Calculated properties

- PS4Tl3 (Pnma, orthorhombic): optB88-vdW mean atomic volume 27.4 Å³ per atom; vs lab value: volume 26.53 Å³/atom (diffraction)
- CrCl3 (C2/m): revTPSS mean atomic volume 28.6 Å³ per atom; vs lab value: CrCl3 (P3212): volume 22.60 Å³/atom (diffraction)